(010) AgGaTe₂ surface in P2₁/c, No. 14, 12.2 Å thin film | HISS | calculated band gap: 2.21 eV [measured: bulk AgGaTe2 (chalcopyrite, I-42d): band gap = 1.32 eV (298 K, direct)]
Cu₂GeSe₃ in Cc, No. 9 | HSE06 | calculated band gap: 0.61 eV [measured: band gap = 0.81 eV (300 K, optical absorption edge)]
lithium azide (LiN3) in C2/m | HSE06 | calculated band gap: 5.07 eV
Hf₂STe₃ in C2/m, No. 12, 2D sheet, layer count 2 | r²SCAN+D3(BJ) | calculated band gap: 0.00 eV